Computed values

formula	space group	case	functional	computed band gap [eV]	experimental value
tetragonal lead titanium tin oxide Pb$_{2}$TiSnO$_{6}$	P4/mmm	-	PW91	1.89	-
SnSSe	P-3m1	-2.4% biaxial strain in the (0001) plane	GW (G0W0 from PBEsol)	1.16	SnSSe (alloy, P-3m1): band gap = 1.59 eV (nanostructure, diffuse reflectance)
monoclinic iridium platinum nickel silicide Ir$_{2}$PtNiSi$_{4}$	Pm	+2.4% axial strain along [100] at fixed cross-section	RPBE	0.00	-
W2S3Se	P3m1	-	PBE+D3(BJ)	0.83	-
tetragonal La$_{2}$NiSiS$_{6}$	P4/mmm	P = 5 GPa	DFT (PBEsol)	0.00	-
monoclinic ordered Cs$_{0.5}$Rb$_{0.5}$Cl$_{4}$	Pc	-	r2SCAN meta-GGA	2.72	-
rhombohedral HfSi$_{5}$N$_{8}$	R$\bar{3}$m	-	HSE06@PBE	3.27	-
monoclinic indium sulfide InS	C2/m	-	PBE+D3(BJ)	0.76	InS (orthorhombic, Pnnm): band gap = 1.9 eV